Simulation summary

Q: What does GGA-PBEsol give for ScInN2 [P3m1] (+3.6% biaxial strain in the (0001) plane)?
A: The cell volume per atom is 13.6 A^3/atom.

Q: What does GGA-PBEsol give for wurtzite GaP?
A: The cell volume per atom is 20.1 A^3/atom.
Measurements on GaP (F-43m) find a volume of 20.24 Å³/atom (diffraction).

Task: estimate the GGA-PBEsol result for rhombohedral Ca$_2$PI [R-3m].
Answer: cell volume per atom 28.6 A^3/atom
In experiments on it, the volume is 29.75 Å³/atom (diffraction).

Q: What does PET-OMat-S (machine-learned potential) give for CuS [P63/mmc]?
A: The cell volume per atom is 14.7 A^3/atom.
As measured, CuS (Cmcm) has a volume of 16.71 Å³/atom (8 K, diffraction).

Q: What does r²SCAN give for AuCu3-type YIn$_3$ [Pm-3m] (at 4 GPa)?
A: The cell volume per atom is 23.2 A^3/atom.
Measurements on YIn3 (Pm-3m) at ambient pressure find a volume of 24.33 Å³/atom (diffraction).

Task: estimate the GGA-PBEsol result for orthorhombic intermetallic TaW$_2$Mo [Pmmm].
Answer: cell volume per atom 16.0 A^3/atom

Task: estimate the GGA-PBEsol result for tetragonal ScGaAl$_2$N$_4$ (scandium gallium aluminum nitride) [P4mm] (ε_[001] = +2%, uniaxial).
Answer: cell volume per atom 9.5 A^3/atom

Q: What does GGA-PBEsol give for rhombohedral InAlN$_2$ (indium aluminum nitride) [R3m] ((0001) in-plane biaxial strain of -0.8%)?
A: The cell volume per atom is 12.7 A^3/atom.